Calculated properties

Compound; Space group; System; Theory; Remark; Result; experimental value
Bi₅SbTe₉; Cm, No. 8; neutral Bi on the Te site (site 3 of 6), 30-atom cell, from the pure elements; DFT-PBE; doubtful: it includes the strain energy of another functional's geometry; energy of formation 0.74 eV; -
3C-silver (111); -; 7.0 Å film; r2SCAN+SOC; -; work function 4.40 eV; work function = 4.6 eV (fcc, (111) face, 300 K, UPS secondary electron cutoff)
NbS₄W; Cm, No. 8; -; PBE+D3(BJ); -; "lattice parameter along the a axis 11.93 Å; b-axis length 3.232 Å; c-axis lattice parameter 5.616 Å; mass density 6.293 g/cm3; average nearest-neighbor distance 2.418 Å; conventional unit-cell parameter β 99.18 deg"; -
Al₂AsP; P3m1, No. 156; Zn on the Al site (site 5 of 6), 1 in 18; DFT (LDA); -; substitution energy E_sub 1.22 eV; -
SnO; Pmn21; -; PBE0@PBE; -; theoretical lowest direct bandgap 3.401 eV; SnO (P4/nmm): smallest direct gap = 2.27 eV
Ge₂Si₂TiW; F222, No. 22; -; optB88-vdW; -; electronic density of states near the Fermi level (within about 0.4 eV) 0.395 states/eV per atom; -
Hf₂S₆Ti; C2/m, No. 12; 2D form, 1 layer; PBE+D3(BJ); -; m_h* (harmonic average over directions) 0.220 m_0; -
CuAl3; R-3m; (010) surface, 4.2 Å film; DFT-PBEsol; doubtful; electronic density of states near the Fermi level (within about 0.2 eV) 0.361 states/eV per atom; -
Heusler Cu₂InLu (110); Fm3̄m, No. 225; 9.1 Å film; DFT-PBEsol; -; electronic density of states near the Fermi level (within about 0.2 eV) 0.501 states/eV per atom; -
AlGaInO₆Sc; Cm, No. 8; -; DFT-PBEsol; doubtful: the cell and its end members may not have kept one structure; mixing enthalpy with respect to Cm InGaAl₂O₆ and Cm InGaSc₂O₆ -38.40 meV per atom; -
B₂FeNi (100); Pmn2₁, No. 31; 7.7 Å film; DFT-PBEsol; doubtful; work function 5.19 eV; -
akimotoite (magnesium metasilicate); R3̄, No. 148; (101̄1) facet, 11.7 Å film; rigid-ion Morse (force field); -; specific surface energy 1.70 J/m²; -